Sc2AsN in P4/mmm by DFT (PBEsol) -> V/N 16 Å³ per atom
Cs2 Ge1 P2 in #72, -3.6% biaxial strain in the (100) plane by PBEsol+D3 -> energy difference ΔE with respect to the unstrained lattice 15.54 meV/atom, average in-plane stress (σ<sub>xx</sub> + σ<sub>yy</sub>)/2 (tensile > 0) -2.220 GPa
marcasite-type FeSe2 in Pnnm, +1% biaxial strain in the (010) plane by DFT (r2SCAN) -> a-axis length 4.830 Å, cell parameter along the b axis 5.744 Å, c-axis lattice parameter 3.619 Å, mass density 7.072 g/cm^3, mean nearest-neighbour (NN) spacing 2.364 Å, shortest center-to-vertex distance in the Se coordination polyhedron 2.364 Å; vs experimental value: FeSe2 (Pnnm): a = 4.788, b = 5.778, c = 3.582 Å (198 K, diffraction, on the paper's own axes); unstrained FeSe2 (ferroselite, Pnnm): density 7.139 g/cm³ (calculated from measured cell, X-ray)
Hg1 Mg2 Se6 Zn3 in #156 by PET-OMat-S (machine-learned potential) -> G<sub>VRH</sub> 19.55 GPa, Young's modulus (Voigt–Reuss–Hill average) 51.65 GPa, elastic constant C<sub>11</sub> 74.25 GPa, elastic constant C<sub>12</sub> 36.94 GPa, elastic constant C<sub>13</sub> 30.36 GPa, elastic constant C<sub>33</sub> 89.45 GPa
ScZr3Ge2 in P-4m2 by DFT (r2SCAN) -> mass density 6.392 g/cm^3, mean nearest-neighbour (NN) spacing 2.807 Å, a-axis length 3.978 Å, c-axis lattice parameter 7.614 Å, mean distance between the germanium site and the 9 closest atoms 2.875 Å
Ti2S2SeTe in P3m1 by r²SCAN+rVV10 (remark: without LO-TO splitting) -> highest phonon wavenumber at q = 0 (without LO–TO splitting) 369 cm⁻¹
Ag2 Ba1 S1 Se3 Si1 in #8 by DFT (PBEsol) -> electron band mass 0.16 mₑ
rhombohedral KNbO3 in R3m, +2% biaxial strain in the (11-20) plane, other dimensions held by hybrid DFT (HSE06) -> calculated minimum vertical band gap 4.881 eV
α-MnSe in Fm-3m by hybrid DFT (HSE06) (remark: not the ground state; without LO-TO splitting) -> highest phonon wavenumber at q = 0 (without LO–TO splitting) 127 cm⁻¹
C2 N1 Nb1 W2 in #38 by HISS -> calculated electronic band gap 0.0 eV
SrLi2O2 in I41/amd by BEEF-vdW -> incompressibility 64 GPa
Br5 Cl1 Cs2 Pb1 in #107 by hybrid DFT (HSE06) -> wavenumber of the lowest-lying optical phonon at the Brillouin zone centre (negative if imaginary) 17.40 cm⁻¹
Cu1 Ti1 Zn1 in #99 by DFT (PBEsol) (remark: without LO-TO splitting) -> highest phonon wavenumber at q = 0 (without LO–TO splitting) 246 cm⁻¹
Pd7 V1 in #139, +2% uniaxial strain along [110] by DFT (PBEsol) -> wavenumber of the lowest-lying optical phonon at the Brillouin zone centre (negative if imaginary) 98.10 cm⁻¹
B11 TiAu in #129, +1.12% shear strain between [110] and [001] by DFT (r2SCAN) -> calculated electronic band gap 0.0 eV
Cd4 Mg3 S5 Se2 in #160 by PET-OMAD-S (machine-learned potential) -> G<sub>VRH</sub> 14.76 GPa, Young's modulus (Voigt–Reuss–Hill average) 40.64 GPa, elastic constant C<sub>11</sub> 76.33 GPa, elastic constant C<sub>12</sub> 48.20 GPa, elastic constant C<sub>13</sub> 40.31 GPa, elastic constant C<sub>33</sub> 83.35 GPa
Al3 C1 Hf6 N2 in #12 by DFT (PBEsol) (remark: doubtful) -> mixing energy relative to Hf<sub>2</sub>AlN and Hf<sub>2</sub>AlC in the R-3m structure -20.48 meV/atom
Hg3 Mg1 Se3 Te1 in #8 by DFT (PBEsol) -> wavenumber of the lowest-lying optical phonon at the Brillouin zone centre (negative if imaginary) 21.56 cm⁻¹
C2 N3 Ta2 W3 in #156 by hybrid DFT (HSE06) -> calculated electronic band gap 0.0 eV
W2Ru3Al in P4/mmm, on the lattice of Ti2Ru3Al by HSE12s+SOC -> density of states within about 0.2 eV of the Fermi energy 0.756 states/eV per atom
Cd1 Mg2 S5 Zn2 in #119, +3% biaxial strain in the (001) plane, other dimensions held by DD-RSH-CAM -> calculated electronic band gap 3.8 eV
YAgIn5 in P4/mmm by hybrid DFT (HSE06) -> calculated electronic band gap 0.0 eV
Zn3S2Te in P3m1 by PET-OMat-S+D3(BJ) (machine-learned potential) -> V/N 22 Å³ per atom
Cs1 F4 Na1 Rb2 in #44 by DFT (r2SCAN) -> electron band mass 0.53 mₑ
Cu1 Se2 Zr1 in #164, on the lattice of LiZrSe2 by DFT (PBEsol) -> ρλ figure of merit for basal-plane transport 12.20 10⁻¹⁶ Ω m², product of resistivity and electron mean free path along the c direction 57.02 10⁻¹⁶ Ω m²
As3 In4 N1 in #156, on the lattice of In4NP3 by DFT (PBEsol) -> wavenumber of the lowest-lying optical phonon at the Brillouin zone centre (negative if imaginary) 16.17 cm⁻¹
Ag2 Cd1 Ge1 S4 in #82, +1.5% biaxial strain in the (001) plane by PBEsol+D3(BJ) -> calculated electronic band gap 0.7 eV; vs experimental value: unstrained Ag2 Cd1 Ge1 S4 (orthorhombic): band gap 2.32 eV
P1 Sb1 Zn1 in #156, on the lattice of HgSbP by DFT (LDA) -> density of states within about 0.2 eV of the Fermi energy 0.236 states/eV per atom, ⟨v<sub>F</sub>⟩ 4.983 10⁵ m/s
Ag1 Cu1 Zr1 in #129 by r²SCAN+SOC -> E<sub>f</sub> 0.0 eV atom⁻¹
Al4 As1 In2 Sb5 in #156 by PET-OMat-S (machine-learned potential) (remark: without LO-TO splitting) -> highest phonon wavenumber at q = 0 (without LO–TO splitting) 338 cm⁻¹
Cd1 Hg3 S1 Se2 Te1 in #8 by DFT (r2SCAN) -> mass density 7.177 g/cm^3, mean nearest-neighbour (NN) spacing 2.621 Å, a-axis length 8.785 Å, cell parameter along the b axis 8.779 Å, c-axis lattice parameter 7.586 Å, β angle of the conventional unit cell 125.3 degrees
Ni3 Y2 Zn1 in #166 by PET-OMat-S (machine-learned potential) (remark: without LO-TO splitting) -> highest phonon wavenumber at q = 0 (without LO–TO splitting) 251 cm⁻¹